First-principles data

Formula, Space group, System, Functional, Remark, Result, lab value
La3Ru2Ge3, C2/m, "+2% biaxial strain in the (010) plane, other dimensions held", DFT (PBEsol), -, density of states within about 0.2 eV of the Fermi energy 0.571 states/eV per atom; total energy per atom referenced to zero strain 8.823 meV atom⁻¹; mean biaxial stress (tension positive) 3.007 GPa, -
NpN, P63mc, -, r2SCAN meta-GGA, -, density of states within about 0.2 eV of the Fermi energy 0.755 states/eV per atom; average Fermi velocity 0.620 10⁵ m/s; spin polarisation near the Fermi level 96.59 %; largest single-site spin moment (m_max) 3.770 μB; energy relative to the rock-salt phase 127.7 meV atom⁻¹, "NpN (Fm-3m): ordered moment 1.4 μB (polycrystal, for Np)"
K2Ru4As3P, Amm2, -, DFT (PBEsol), -, density of states within about 0.2 eV of the Fermi energy 0.540 states/eV per atom, -
Sn2Si4GeC, Pm, at 1.5 GPa, r2SCAN meta-GGA, -, density of states within about 0.2 eV of the Fermi energy 0.082 states/eV per atom, -
Sc2SiSe, R-3m, -1.5% uniaxial strain along [11-20], HSE06 hybrid DFT, -, density of states within about 0.2 eV of the Fermi energy 0.142 states/eV per atom, -
alpha-TiAu, -, -, LDA+SOC, -, density of states within about 0.2 eV of the Fermi energy 0.541 states/eV per atom; average Fermi velocity 3.817 10⁵ m/s, -
MgGa6Al, P4/mmm, at 10 GPa, r2SCAN meta-GGA, -, density of states within about 0.2 eV of the Fermi energy 0.326 states/eV per atom, -
NpNi2Ge2, I4/mmm, -, DFT (PBEsol), not the ground state, density of states within about 0.2 eV of the Fermi energy 2.108 states/eV per atom; spin polarisation near the Fermi level 57.80 %; largest single-site spin moment (m_max) 3.417 μB, -
Y3IrAl3SnGe, P-6, +1.5% uniaxial strain along [11-20], SOGGA, -, density of states within about 0.2 eV of the Fermi energy 0.270 states/eV per atom, -
Re2S2SeTe, -, "sheet, on the lattice of W2S2SeTe", WC, -, density of states within about 0.2 eV of the Fermi energy 0.397 states/eV per atom, -
Nb5Ir4Pd, P4/mmm, "+2% uniaxial strain along [001], other dimensions held", MS0, -, density of states within about 0.2 eV of the Fermi energy 0.822 states/eV per atom, -
Zr3AlC, Pm-3m, +1% biaxial strain in the (001) plane, HSE06 hybrid DFT, -, density of states within about 0.2 eV of the Fermi energy 0.344 states/eV per atom, -
Sc4BiSe3, Pmmm, -1.2% uniaxial strain along [010], HSE06 hybrid DFT, -, density of states within about 0.2 eV of the Fermi energy 0.444 states/eV per atom; total energy per atom referenced to zero strain 1.960 meV atom⁻¹; uniaxial stress (tension positive) -2.473 GPa, -
ScMnPt2, P4/mmm, -3.6% biaxial strain in the (001) plane, r2SCAN meta-GGA, -, density of states within about 0.2 eV of the Fermi energy 0.264 states/eV per atom; average Fermi velocity 6.363 10⁵ m/s; spin polarisation near the Fermi level -59.11 %; largest single-site spin moment (m_max) 3.923 μB, -
InAlPSb, P21/m, +2% biaxial strain in the (001) plane, r2SCAN meta-GGA, -, density of states within about 0.2 eV of the Fermi energy 0.291 states/eV per atom; mean biaxial stress (tension positive) 1.423 GPa, -
FeNi7, P-6m2, -, DFT (PBEsol), -, density of states within about 0.2 eV of the Fermi energy 1.412 states/eV per atom; spin polarisation near the Fermi level -75.45 %; largest single-site spin moment (m_max) 2.796 μB, -
TaS2, R-3m, at 1 GPa, DFT-LDA, -, density of states within about 0.2 eV of the Fermi energy 0.528 states/eV per atom, -
Zn4SnS5, R-3m, -, DFT (PBEsol), -, density of states within about 0.2 eV of the Fermi energy 0.129 states/eV per atom, -
CaFeSi2, Cmcm, -, r2SCAN meta-GGA, -, density of states within about 0.2 eV of the Fermi energy 0.590 states/eV per atom; largest single-site spin moment (m_max) 1.781 μB, -
Co2Au6Ni, Fmmm, -, r2SCAN meta-GGA, -, density of states within about 0.2 eV of the Fermi energy 0.499 states/eV per atom; spin polarisation near the Fermi level -42.05 %; largest single-site spin moment (m_max) 2.005 μB, -
ScP, Fm-3m, on the lattice of GaP, r2SCAN meta-GGA, -, density of states within about 0.2 eV of the Fermi energy 0.109 states/eV per atom; Hill shear modulus 85.21 GPa; Hill Young's modulus EH 216.3 GPa; elastic stiffness constant C11 362.1 GPa; elastic stiffness constant C12 53.53 GPa; elastic stiffness constant C44 55.97 GPa, -
AuNi2In2, I4mm, -, rMS-RPBEl, -, density of states within about 0.2 eV of the Fermi energy 0.899 states/eV per atom, -
Sc5Co4Pd, P4/mmm, -, N12, -, density of states within about 0.2 eV of the Fermi energy 0.567 states/eV per atom, -
Sc3VRu4, R-3m, "+1.5% biaxial strain in the (0001) plane, other dimensions held", r2SCAN meta-GGA, -, density of states within about 0.2 eV of the Fermi energy 0.558 states/eV per atom; total energy per atom referenced to zero strain 8.107 meV atom⁻¹; mean biaxial stress (tension positive) 5.557 GPa, -